Crystal, Space group, Case, Functional, Remark, Result, experimental value
cubic CsPbBr3, Pm-3m, -, PW91, -, mean electron mass 0.22 m_e, -
MoS2, -, "nanosheet, +3% uniaxial strain along a shortest lattice vector", HSE, -, ionization energy 6.34 eV, -
orthorhombic NbInO4, Cmmm, +1.2% biaxial strain in the (010) plane, GGA-PBE, -, "energy relative to the unstrained cell 6.010 meV/atom; mean in-plane stress, positive in tension 5.988 GPa", -
ZrCl4, P2/c, +2.4% biaxial strain in the (010) plane, PBE+D3(BJ), -, longest distance from Zr to its first shell of neighbours 2.673 Å; strain normal to the (010) plane -1.589 %, -
cubic Ga, I-43d, -1.6% uniaxial strain along [111], PET-OMat-S (machine-learned potential), -, volume 19.2 Å³/atom, "unstrained Ga (Cmcm): volume = 18.63 Å³/atom (220 K, diffraction)"
orthorhombic Pb5S4Se, Immm, -, GGA-PBE, -, lattice constant a 4.275 Å; lattice constant b 6.055 Å; lattice constant c 21.39 Å; density 7.459 g/cm³; mean distance to the nearest neighbour 3.002 Å, -
monoclinic InNi2Sb, P2_1, at 8 GPa, DFT-LDA, -, density of states within about 0.2 eV of the Fermi level 0.416 states/eV per atom, -
monoclinic GeSi3, C2, -, r2SCAN+rVV10, doubtful: it includes the strain energy of another functional's geometry, energy of formation 0.18 eV/atom, -
rhombohedral ScBiSe2Te, R3m, -, PBE+D3(BJ), -, volume 27.6 Å³/atom, -
face-centered cubic Sn, -, -, LAK, -, volume 30.0 Å³/atom, "Sn (I41/amd): volume = 27.06 Å³/atom (298 K, diffraction)"
cubic In4Se3S, Pm-3m, -, r²SCAN, without LO-TO splitting, top optical phonon 152 cm-1, -
orthorhombic Ti2PbBaO6, Amm2, -1.6% uniaxial strain along [001], GGA-PBEsol, -, "energy relative to the unstrained cell 1.816 meV/atom; uniaxial stress, positive in tension -2.663 GPa", -
MnS, Cmc21, -1% uniaxial strain along [001], SevenNet-0 (machine-learned potential), doubtful, volume 22.5 Å³/atom, unstrained MnS (F-43m): volume = 21.95 Å³/atom (diffraction)
rhombohedral Ge2SSe, R-3m, -, GGA-PBEsol, -, volume 20.2 Å³/atom, -
trigonal W2S3Se, P3m1, at 3 GPa, PBE+D3(BJ), -, calculated smallest direct gap 1.539 eV, -
hexagonal GeNi4O7, P6_3, -, PBE+U, -, net moment 0.00 μB/atom, -
NbRu2Al, Fm-3m, -, GGA-PBEsol, -, density of states within about 0.2 eV of the Fermi level 0.075 states/eV per atom, -
hexagonal close-packed Tc, -, "+2.4% uniaxial strain along [1-100], other dimensions held", GGA-PBEsol, doubtful, energy relative to the unstrained cell 11.71 meV/atom, -
AlPS4, I222, +2.4% biaxial strain in the (001) plane, r2SCAN+D3(BJ), -, calculated smallest direct gap 2.969 eV, -
MgIn2HfO6, P-3m1, +0.75% uniaxial strain along [11-20], GGA-PBEsol, -, mean electron mass 0.30 m_e, -
rock-salt ScN, Fm-3m, -, PET-OMat-S (machine-learned potential), -, longitudinal speed of sound in a polycrystal 9.683 km/s; transverse speed of sound in a polycrystal 5.979 km/s; elastic Debye temperature 869.1 K, Debye temperature = 721 K
monoclinic Al2GaInSb4, Pm, -, PET-OMat-S (machine-learned potential), without LO-TO splitting, top optical phonon 297 cm-1, -
GeSn2SSe2, P3m1, -, GGA-PBEsol, -, lowest optical phonon at the zone centre (negative if imaginary) 42.83 cm⁻¹, -
cubic NiBe, Pm-3m, -, GGA-PBEsol, without LO-TO splitting, top optical phonon 500 cm-1, -